Calculated properties

Within r²SCAN+rVV10, SnBiAsTe in F-43m is found to have a total magnetic moment per atom of 0.00 Bohr magnetons per atom. HfMnP (hafnium manganese phosphide) in Pnma was studied in DFT (PBE), where its total magnetic moment per atom equals 0.64 Bohr magnetons per atom. As measured, it has a saturation moment per atom of 0.6667 μB (orthorhombic TiNiSi-type, 2 K, magnetometry). Li3P7 (lithium phosphide) in P63 was studied in r2SCAN meta-GGA, where its total magnetic moment per atom equals 0.00 Bohr magnetons per atom. the Lu-Y-Fe-Co compound LuYFe3Co in R3m was studied in r2SCAN meta-GGA, where its total magnetic moment per atom equals 1.15 Bohr magnetons per atom. NaTlTe2 (sodium thallium telluride) in I-42d was studied in r²SCAN+rVV10, where its total magnetic moment per atom equals 0.00 Bohr magnetons per atom. Within DFT (PBE), K2MoTe4 (potassium molybdenum telluride) in I-42m is found to have a total magnetic moment per atom of 0.00 Bohr magnetons per atom. Within r²SCAN+rVV10, CsICl2 in Pnnm is found to have a total magnetic moment per atom of 0.00 Bohr magnetons per atom. the La-Ag-Bi compound LaAgBi2 in P4/nmm was studied in r2SCAN meta-GGA, where its total magnetic moment per atom equals 0.00 Bohr magnetons per atom. KTaVCl7 in P42/mmc was studied in r²SCAN+rVV10, where its total magnetic moment per atom equals 0.00 Bohr magnetons per atom. Within r2SCAN meta-GGA, NaTl-type InNa is found to have a total magnetic moment per atom of 0.00 Bohr magnetons per atom. Within HSEsol, CsLuSiS4 in P21/c is found to have a total magnetic moment per atom of 0.00 Bohr magnetons per atom. KLiMnO2 (potassium lithium manganese oxide) in C2/m was studied in r2SCAN meta-GGA, where its total magnetic moment per atom equals 0.00 Bohr magnetons per atom. Within r2SCAN meta-GGA, GaLiSi2O6 in Cc is found to have a total magnetic moment per atom of 0.00 Bohr magnetons per atom. Within r2SCAN meta-GGA, A15 V3Si in Pm-3n is found to have a total magnetic moment per atom of 0.19 Bohr magnetons per atom. Within r2SCAN meta-GGA, Ni3GeTe2 in P63/mmc is found to have a total magnetic moment per atom of 0.00 Bohr magnetons per atom. Within LAK, Li6AlP3 (lithium aluminum phosphide) in Imm2 is found to have a total magnetic moment per atom of 0.00 Bohr magnetons per atom. Within DFT (PBE), CrPdPt in P4mm is found to have a total magnetic moment per atom of 0.00 Bohr magnetons per atom. K2CuRhCl6 in Fm-3m was studied in r²SCAN+rVV10, where its total magnetic moment per atom equals 0.00 Bohr magnetons per atom. Within r²SCAN+rVV10, LaAcCl6 in Pmma is found to have a total magnetic moment per atom of 0.00 Bohr magnetons per atom. NiPd3S4 (nickel palladium sulfide) in P42/m was studied in r2SCAN meta-GGA, where its total magnetic moment per atom equals 0.00 Bohr magnetons per atom. Within r2SCAN meta-GGA, TiCo3B2 (titanium cobalt boride) in P6/mmm is found to have a total magnetic moment per atom of 0.00 Bohr magnetons per atom. Within PBE0, Tl3AlF6 in C2/m is found to have a total magnetic moment per atom of 0.00 Bohr magnetons per atom. Within r2SCAN meta-GGA, the Fe-Ga-Sn compound Fe6GaSn in Fm-3m is found to have a total magnetic moment per atom of 1.90 Bohr magnetons per atom. Mn5CCl6 in F-43m was studied in r²SCAN+U (remark: the magnetic order is undecided), where its total magnetic moment per atom equals 0.42 Bohr magnetons per atom. SnO (tin oxide) in Pbca was studied in DFT (PBE), where its total magnetic moment per atom equals 0.00 Bohr magnetons per atom. Within r²SCAN0, NaCaY2F9 (sodium calcium yttrium fluoride) in I4/mmm is found to have a total magnetic moment per atom of 0.00 Bohr magnetons per atom. BaHfF6 (barium hafnium fluoride) in Fm-3m was studied in HSE06 hybrid DFT, where its total magnetic moment per atom equals 0.00 Bohr magnetons per atom. Within r²SCAN+rVV10, alpha-KTe is found to have a total magnetic moment per atom of 0.00 Bohr magnetons per atom. Within r²SCAN+rVV10, CrSCl in P-3 (remark: the magnetic order is undecided) is found to have a total magnetic moment per atom of 1.00 Bohr magnetons per atom. Within HSE06 hybrid DFT, LiMgAlF6 (lithium magnesium aluminum fluoride) in P312 is found to have a total magnetic moment per atom of 0.00 Bohr magnetons per atom. CsFeNbSe4 (cesium iron niobium selenide) in I-4 was studied in r2SCAN meta-GGA, where its total magnetic moment per atom equals 0.00 Bohr magnetons per atom. Within DFT (PBE), CuCr2O4 in Fd-3m is found to have a total magnetic moment per atom of 0.29 Bohr magnetons per atom. Experiment gives CuCr2O4 (I41/amd) a net moment of 0.104 μB/atom (at 2 K, by SQUID magnetometry, on a powder).